Computed values

cubic BGa$_3$P$_4$ (P$\bar{4}$3m, cubic) by PET-OMAD-S (machine-learned potential) → longitudinal sound velocity v$_l$ (polycrystalline) 6.418 km s⁻¹, aggregate shear-wave velocity V$_S$ 3.615 km s⁻¹, Debye temperature derived from elastic moduli 460.1 K
cubic dirubidium selenide, +2.4% (001) biaxial strain by GGA-PBEsol → longitudinal sound velocity v$_l$ (polycrystalline) 2.652 km s⁻¹, aggregate shear-wave velocity V$_S$ 1.465 km s⁻¹, Debye temperature derived from elastic moduli 138.6 K
tetragonal C$_2$GeSi (P$\bar{4}$m2, tetragonal), +1% (100) biaxial strain by GGA-PBEsol → longitudinal sound velocity v$_l$ (polycrystalline) 9.436 km s⁻¹, aggregate shear-wave velocity V$_S$ 5.977 km s⁻¹, Debye temperature derived from elastic moduli 873.1 K
B1 hafnium(IV) carbide, at a pressure of 8 GPa by PET-OMAD-S (machine-learned potential) → longitudinal sound velocity v$_l$ (polycrystalline) 6.105 km s⁻¹, aggregate shear-wave velocity V$_S$ 3.604 km s⁻¹, Debye temperature derived from elastic moduli 521.5 K [expt.: HfC (NaCl type, Fm-3m) at ambient pressure: Debye temperature = 552 K (from elastic constants)]
orthorhombic B$_4$HfSc (Pmmm, orthorhombic) by GGA-PBEsol → longitudinal sound velocity v$_l$ (polycrystalline) 8.495 km s⁻¹, aggregate shear-wave velocity V$_S$ 5.567 km s⁻¹, Debye temperature derived from elastic moduli 849.5 K
tetragonal MoO$_8$Pb$_2$W (I$\bar{4}$, tetragonal) by GGA-PBEsol → longitudinal sound velocity v$_l$ (polycrystalline) 3.766 km s⁻¹, aggregate shear-wave velocity V$_S$ 1.838 km s⁻¹, Debye temperature derived from elastic moduli 250.7 K
rhombohedral Sr$_2$NH (strontium nitride hydride) (R$\bar{3}$m, rhombohedral), ε_[11$\bar{2}$0] = +2.4%, uniaxial by GGA-PBEsol → longitudinal sound velocity v$_l$ (polycrystalline) 4.523 km s⁻¹, aggregate shear-wave velocity V$_S$ 2.756 km s⁻¹, Debye temperature derived from elastic moduli 337.1 K
Ca3PCl3 (Pm-3m) by PET-MAD-S 1.6 (machine-learned potential) → longitudinal sound velocity v$_l$ (polycrystalline) 5.889 km s⁻¹, aggregate shear-wave velocity V$_S$ 3.557 km s⁻¹, Debye temperature derived from elastic moduli 393.9 K
wurtzite carborundum, +1.6% (11$\bar{2}$0) biaxial strain by GGA-PBEsol → longitudinal sound velocity v$_l$ (polycrystalline) 11.85 km s⁻¹, aggregate shear-wave velocity V$_S$ 7.579 km s⁻¹, Debye temperature derived from elastic moduli 1128 K [expt.: unstrained SiC (3C, F-43m): Debye temperature = 1200 K (quoted as acoustic-phonon Debye temperature, approximate); unstrained SiC (phase not stated): longitudinal speed of sound = 12 km/s (ceramic, 298 K, hot-pressed), transverse speed of sound = 7.27 km/s]
half-Heusler MgPdSb (F$\bar{4}$3m, cubic) by PET-OMAD-S (machine-learned potential) → longitudinal sound velocity v$_l$ (polycrystalline) 4.221 km s⁻¹, aggregate shear-wave velocity V$_S$ 2.029 km s⁻¹, Debye temperature derived from elastic moduli 248.1 K [expt.: Debye temperature = 282 K (polycrystal, calorimetric, low-temperature heat capacity)]
zinc-blende boron nitride, ε_[110] = -2%, uniaxial by GGA-PBEsol → longitudinal sound velocity v$_l$ (polycrystalline) 16.23 km s⁻¹, aggregate shear-wave velocity V$_S$ 10.57 km s⁻¹, Debye temperature derived from elastic moduli 1923 K [expt.: unstrained BN (cubic, F-43m): longitudinal speed of sound = 16365 m/s (polycrystal, sintered single-phase compact); unstrained BN (zincblende, F-43m): transverse speed of sound = 10780 m/s (orientational average, from measured elastic moduli), Debye temperature = 1700 K (derived from infrared spectrum, infrared spectroscopy)]
rock-salt lanthanum monophosphide (Fm$\bar{3}$m, cubic) by GGA-PBEsol → longitudinal sound velocity v$_l$ (polycrystalline) 5.140 km s⁻¹, aggregate shear-wave velocity V$_S$ 2.962 km s⁻¹, Debye temperature derived from elastic moduli 327.5 K